Computed values

PET-OMAD-S (machine-learned potential) gives rock salt caesium chloride an average volume per atom of 40.9 A^3/atom. Experimentally, it has a volume of 43.24 Å³/atom (diffraction). PET-OMat-S+D3(BJ) (machine-learned potential) gives NbVO5 [Cm] an average volume per atom of 13.5 A^3/atom. PBE+D3(BJ) gives β-tellurium(IV) oxide [Pbca] a formation enthalpy of -1.10 eV atom⁻¹. Experimentally, it has a formation enthalpy of -323 kJ/mol (orthorhombic). PBEsol gives ordered Zr0.5Ti0.5O2 [Pmn2_1] a computed electronic band gap of 3.34 eV. As measured, Zr0.5Ti0.5O2 (alloy, Pbcn) has a band gap of 3.65 eV (diffuse reflectance at room temperature). PBE predicts that Te substituting for P in CoP3 [Im-3] (8.33% Te) (remark: doubtful) has a density of electronic states g(E) within roughly 0.4 eV on either side of the Fermi level of 0.265 states/eV per atom. r²SCAN gives a (100)-oriented zirconium silicon telluride surface [P4/nmm] (20.4 Å film) a work function Φ of 4.34 eV. PBEsol gives the neutral Li interstitial (Li_i) in As6Ga5In [P3m1] (36-atom cell) a computed HOMO-LUMO gap of 0.000 eV. PBEsol gives a (010)-oriented GeSc2SeTe3 surface [Imm2] (8.7 Å film) a computed Eg (direct) of 0.663 eV. PET-OMat-S (machine-learned potential) gives a (100)-oriented ordered TiSi1.5Ge0.5 surface [C2] (6.4 Å film) a surface energy of 1.68 J/m2. PET-OMAD-S (machine-learned potential) predicts that ordered Hf0.6Zr0.4N [Immm] (remark: without LO-TO splitting) has a highest optical phonon frequency at Γ of 561 cm^-1. SevenNet-0 (machine-learned potential) predicts that ordered W0.5Mo0.5Si2 [Cmmm] has a bulk elastic modulus of 213 GPa. PBEsol gives a (010)-oriented N3NbTiZr surface [Imm2] (8.8 Å film) a work function Φ of 2.70 eV. WC gives a (100)-oriented ordered Ge0.5Si0.5O2 surface [Cmmm] (6.1 Å film) an electron affinity (EA) of 4.87 eV. PBEsol gives HfN6Ti4Zr [C2] a formation enthalpy of -1.92 eV atom⁻¹. LDA predicts that a two-dimensional crystal of rucklidgeite (Bi2PbTe4) [R-3m] (1 layer) has an ionization potential (IP) of 5.53 eV. r²SCAN predicts that LiSc [P4/nmm] has a density of electronic states g(E) within roughly 0.2 eV on either side of the Fermi level of 1.184 states/eV per atom.